Computed values

DFT-r2SCAN predicts that Sr2GeO4 [Fddd] (+1.6% uniaxial strain along [100]) has a volume of 16.2 Å³ per atom.

DFT-PBEsol gives Mn3Fe3Pt2Ni2 [P4mm] (at 1.5 GPa) a volume of 12.1 Å³ per atom.

r2SCAN-L gives ZrFePd2 [I4/mmm] a volume of 15.9 Å³ per atom.

PET-OMat-S (machine-learned potential) predicts that TaNb3As2P2 [C2] has a volume of 17.0 Å³ per atom.

DFT-r2SCAN predicts that La2SnO2 [I4/mmm] has a volume of 23.9 Å³ per atom.

rSCAN gives Sc2Sn3N4 [P-3m1] a volume of 14.5 Å³ per atom.

DFT-PBEsol predicts that Pd7Al [Fm-3m] has a volume of 14.4 Å³ per atom.

DFT-r2SCAN gives La5ScAs6 [C2/m] a volume of 28.2 Å³ per atom.

DFT-HSE06 gives SrAg3Al2 [P6/mmm] a volume of 21.0 Å³ per atom.

HSEsol predicts that CSi4 [I41/amd] has a volume of 15.5 Å³ per atom.

DFT-PBEsol gives Ag6SeO6 [R-3] (-2% biaxial strain in the (11-20) plane) a volume of 13.2 Å³ per atom.

In experiments on WP (Pnma), the volume is 14.39 Å³/atom (diffraction). MACE-MPA-0 (machine-learned potential) gives WP [P63/mmc] a volume of 17.7 Å³ per atom.